Simulation summary

Ga5P3Sb2 in Imm2; DFT (r2SCAN); mean atomic volume 23.4 Å³ per atom
Cu2B2STeSe2 in C2; DFT (r2SCAN); mean separation ⟨d⟩ between selenium and its 2 closest neighbors 2.107 angstrom; mean separation ⟨d⟩ between tellurium and its 2 closest neighbors 2.276 angstrom
Ta5Cr in C2/m, under uniaxial strain of +2% in the [001] direction, other dimensions fixed; DFT (r2SCAN); mean nearest-neighbour distance 2.740 angstrom; shortest Ta nearest-neighbour distance 2.698 angstrom; distance from Ta to its farthest first-shell neighbor 3.525 angstrom
Al3As2Sb in Imm2, +3% isotropic strain within the (010) plane; DFT (r2SCAN) (remark: without LO-TO splitting); maximum zone-center phonon frequency (no LO-TO splitting) 340 cm⁻¹
Cd3Zn3S4Se2 in P3m1; PET-MAD-S 1.6 (machine-learned potential); Hill shear modulus 21.29 GPa; E_Hill 57.28 GPa; elastic constant C11 88.79 GPa; elastic constant C12 47.67 GPa; elastic constant C13 42.46 GPa; elastic constant C33 113.3 GPa
Sc3Ni2Ga in P4/mmm; hybrid DFT (HSE06); softest optical mode frequency at q = 0 (negative if unstable) 96.20 cm⁻¹
NaTlCaS2 in C2/m; DFT (r2SCAN); hole conductivity effective mass (directional harmonic mean) 0.815 m₀
Hf3Zn2Ga in P4/mmm; hybrid DFT (HSE06); calculated bandgap 0.00 eV
ZrVI6 in P-31m, P = 2 GPa; mBJ (remark: not the ground state); net magnetic moment μ 0.19 μB/atom
Hg3SSeTe in Cm; hybrid DFT (HSE06); mean atomic volume 30.1 Å³ per atom
TaZn3 in P4/mmm; DFT (LDA) (remark: doubtful); average vF 6.601 10⁵ m/s
CaNi3ZnAl in P2/m, [100] axis strained uniaxially by -1%; HISS; density of electronic states g(E) within roughly 0.2 eV on either side of the Fermi level 0.359 states/eV per atom; strain-induced change in total energy 0.517 meV per atom; σ_uniaxial (tensile > 0) -1.199 GPa
ScIn2AlN4 in R-3m, +1.2% isotropic strain within the (0001) plane; PET-OMat-S (machine-learned potential); mean atomic volume 11.7 Å³ per atom
MgYSn2 in I4/mmm; r2SCAN+D3(BJ)+SOC; formation energy per atom -0.49 eV/atom
CuGaCl4 in I-4, -1% isotropic strain within the (001) plane; LMBJ; calculated minimum direct band gap 2.710 eV
YMn2Pb2 in I4/mmm; PET-OMat-S (machine-learned potential) (remark: not the ground state); elastic constant C44 24.45 GPa; Poisson's ratio νH in the Hill approximation 0.296
Hf2ZrAl in P4/mmm; hybrid DFT (HSE06); density of electronic states g(E) within roughly 0.2 eV on either side of the Fermi level 0.638 states/eV per atom; average vF 3.326 10⁵ m/s
Rb2KTlBr4 in P2/m; DFT (r2SCAN) (remark: without LO-TO splitting); maximum zone-center phonon frequency (no LO-TO splitting) 118 cm⁻¹
BAl3P3As in P3m1; hybrid DFT (HSE06); calculated minimum direct band gap 1.292 eV
NaAlSiO4 in I-4; vdW-DF-cx (remark: doubtful); hole conductivity effective mass (directional harmonic mean) 6.006 m₀
Hf2SnGeO8 in Cmmm; hybrid DFT (HSE06); calculated minimum direct band gap 3.714 eV
IrSb3 in Im-3, -2.4% biaxial strain in the (111) plane, other dimensions held; DFT (r2SCAN); mean nearest-neighbour distance 2.591 angstrom; shortest Ir nearest-neighbour distance 2.591 angstrom; distance from Ir to its farthest first-shell neighbor 2.607 angstrom
SrZnCdF6 in P312; SOGGA; orientationally averaged electronic relative permittivity εr,∞ 2.334; zero-frequency electronic refractive index (directional average) 1.528; ne − no -0.043
NiCu3In2 in P-3m1; TM; density of electronic states g(E) within roughly 0.2 eV on either side of the Fermi level 0.316 states/eV per atom
wurtzite BP in P63mc, -3.6% uniaxial strain along [0001], other dimensions held; DFT (r2SCAN); static relative permittivity 8.8 [lab value: unstrained BP (F-43m): static permittivity = 11]
LaAuSe2 in Pnnm, -1.5% isotropic strain within the (010) plane; r2SCAN+SOC; calculated minimum direct band gap 1.589 eV
LaH2I in R-3m; r2SCAN+D3(BJ); cell parameter a 4.103 angstrom; lattice parameter c 34.16 angstrom; mass density 5.358 g cm⁻³; mean nearest-neighbour distance 2.605 angstrom; shortest H nearest-neighbour distance 2.376 angstrom; distance from H to its farthest first-shell neighbor 2.762 angstrom
HfTaZn in Ima2; DFT (r2SCAN); density of electronic states g(E) within roughly 0.2 eV on either side of the Fermi level 0.746 states/eV per atom; direction-averaged ωp 3.396 eV; ρ × λ (directional average) 15.05 10⁻¹⁶ Ω m²
RuPt3Cu2Al6 in I4mm; HISS; mean atomic volume 13.6 Å³ per atom
rocksalt lead selenide, +3.6% shear, axes [001] and [110]; SCAN; strain-induced change in total energy 2.163 meV per atom; shear stress 0.660 GPa
titanium orthosilicate in I-4m2; SCAN (remark: doubtful: it includes the strain energy of another functional's geometry); formation energy per atom -3.15 eV/atom
Ga4PAs2Sb in R3m; PET-OMat-S (machine-learned potential); softest optical mode frequency at q = 0 (negative if unstable) 41.20 cm⁻¹; isotropic average of the lattice thermal conductivity tensor at 300 K 14.86 W/m·K; κL (⊥ c, 300 K) 17.03 W/m·K; lattice thermal conductivity parallel to c (300 K) 10.51 W/m·K; orientation-averaged phonon thermal conductivity at 300 K for isotopically pure material 15.14 W/m·K